Computed values

Within Boltzmann equation in r2SCAN, Hf2AlN MAX phase (remark: without scattering by electrons; metallic, and in good metals electrons carry most of the heat; the lattice part leaves out scattering by electrons, so may be too high) is found to have an electronic thermal conductivity by Wiedemann Franz at 300 K (r2SCAN) of 40.00 W/(m K), a ratio of the best direction's lattice thermal conductivity to the worst's at 300 K by the Boltzmann equation in r2SCAN of 1.73, a lattice thermal conductivity in its worst direction at 300 K by the Boltzmann equation in r2SCAN of 16.17 W/(m K) and a mean lattice thermal conductivity at 300 K by the Boltzmann equation in r2SCAN of 24.09 W/(m K).
PdSnF6 [R-3, No. 148] was studied in HSE06, where its calculated least direct gap equals 4.25 eV and its calculated band gap with spin-orbit coupling equals 4.11 eV.
Within Boltzmann equation in r2SCAN+rVV10, In2Te2Se [Cc, No. 9] is found to have a share of the lattice thermal conductivity that is tunnelling between modes at 300 K by the Boltzmann equation in r2SCAN of 3.94 %, a ratio of the best direction's lattice thermal conductivity to the worst's at 300 K by the Boltzmann equation in r2SCAN of 1.67, a lattice thermal conductivity in its worst direction at 300 K by the Boltzmann equation in r2SCAN of 1.33 W/(m K), a mean width of the phonons, as a share of their frequency, at 300 K by the Boltzmann equation in r2SCAN of 1.85 % and a mean lattice thermal conductivity at 300 K by the Boltzmann equation in r2SCAN of 1.78 W/(m K).
Within r2SCAN+rVV10, In3GaO6 [Ia-3] is found to have a shear modulus of 72 GPa and a Young's modulus of 191 GPa.
Gd2S3-type Sc2O3 [Pnma] was studied in r2SCAN, where its bulk modulus equals 182 GPa. Measurements on Sc2O3 (Ia-3) find a bulk modulus of 189 GPa (powder, equation of state).
PdV2O6 [C2/c] was studied in Boltzmann equation in the hybrid HSE06, where its share of the lattice thermal conductivity that is tunnelling between modes in HSE06 at 300 K equals 7.93 %, its ratio of the best direction's lattice thermal conductivity to the worst's at 300 K by the Boltzmann equation in HSE06 equals 1.56, its lattice thermal conductivity in its worst direction at 300 K by the Boltzmann equation in HSE06 equals 3.94 W/(m K), its mean width of the phonons, as a share of their frequency, in HSE06 at 300 K equals 2.2 % and its mean lattice thermal conductivity at 300 K by the Boltzmann equation in HSE06 equals 4.90 W/(m K).
L12 MnPt3 was studied in r2SCAN, from the optical spectrum, where its plasma energy of the free electrons equals 6.27 eV.
Within r2SCAN, IrAuIn4 [P4/mmm, No. 123] is found to have a formation energy of -0.32 eV per atom.
Within HSE06, LaCrSbO6 [Cc, No. 9] is found to have a free path beyond which half of the heat is carried at 300 K by the Boltzmann equation in HSE06 of 23.7 nm and a share of the heat-carrying phonons' scattering that is by four-phonon collisions at 300 K by the Boltzmann equation in HSE06 of 4.6 %.
AgIn3As2Se2 [P-4m2, No. 115] was studied in Boltzmann equation in r2SCAN+rVV10, where its share of the lattice thermal conductivity that is tunnelling between modes in r2SCAN with dispersion forces at 300 K equals 5.32 % and its mean width of the phonons, as a share of their frequency, in r2SCAN with dispersion forces at 300 K equals 3.0 %.
Within r2SCAN+D4, SiSe [Pnma] is found to have a volume of 22.0 Å³ per atom.
CaCe2ThN4 [I4/mmm, No. 139] was studied in r2SCAN, where its volume equals 16.6 Å³ per atom.
HfFe6Ga6 [Immm, No. 71] was studied in r2SCAN+DMFT at 600 K with a fixed double counting, paramagnetic, with an assumed rate for phonons, where its resistivity at 600 K by DMFT equals 142 μΩ cm.
Within HSE06 with spin-orbit coupling where it matters, over all directions, La3AgGeS7 [P6_3, No. 173] is found to have an electron effective mass of 0.98 electron masses.
Within r2SCAN, SmMg2Ga4 [Immm, No. 71] is found to have a phonon-limited resistivity at 300 K of 24.9 μΩ cm.
SrLaZnRuO6 [Pc, No. 7] was studied in r2SCAN, with HSE06's ε∞, where its highest vibration at Γ, with the longitudinal shift equals 714 cm⁻¹ and its static birefringence equals 0.276.
Within r2SCAN+rVV10, from the elastic constants, CuMg2InS4 [Pmn21] is found to have a longitudinal sound speed of a polycrystal of 5.35 km/s, a shear sound speed of a polycrystal of 2.56 km/s and a Debye temperature from the elastic constants of 306 K.
HfTi4Te10 [C2/m] was studied in r2SCAN+rVV10, where its ratio of the second-greatest to the greatest of the three principal plasma energies equals 0.99, its share of sunlight that a flat surface absorbs equals 56 %, its transmittance of daylight through a film 10 nm thick equals 47 %, its plasmonic quality −ε1/ε2 at 633 nm equals 0.00, its reflectance at 633 nm equals 35 % and its contrast of the reflectance between polarisations at 633 nm equals 6 points.
YGe3 (130) [Cmcm, No. 63] was studied in PBEsol, where its surface energy equals 1.04 J/m².
Within r2SCAN, for its lowest face, CuTlAs [P4/nmm, No. 129] is found to have a surface energy of 0.12 J/m² and a work function of 3.44 eV.
NaGdTi2O6 [Pmn2_1, No. 31] was studied in r2SCAN (remark: without scattering by spins), where its lattice thermal conductivity along a at 300 K by the Boltzmann equation in r2SCAN equals 4.03 W/(m K), its lattice thermal conductivity along b at 300 K by the Boltzmann equation in r2SCAN equals 2.99 W/(m K), its lattice thermal conductivity along c at 300 K by the Boltzmann equation in r2SCAN equals 3.21 W/(m K), its mean lattice thermal conductivity with one isotope of each element at 300 K by the Boltzmann equation in r2SCAN equals 3.43 W/(m K) and its lattice thermal conductivity in its best direction at 300 K by the Boltzmann equation in r2SCAN equals 4.03 W/(m K).
Li2ZnSnTe4 [I-42m, No. 121] was studied in HSE06 with independent particles, at long wavelengths, where its long-wave birefringence by independent particles on HSE06's bands equals 0.019 and its long-wave refractive index by independent particles on HSE06's bands equals 2.60.
TmNiSi2 [Cmcm, No. 63] was studied in r2SCAN, where its formation energy equals -0.86 eV per atom.
Y3IrGa3 [C2/m, No. 12] was studied in r2SCAN, where its width of the hyperbolic range of photon energy equals 0.00 eV, its chroma C* equals 3, its lightness L* equals 73, its redness a* equals -1, its yellowness b* equals 3 and its least plasma energy over polarisations equals 1.71 eV.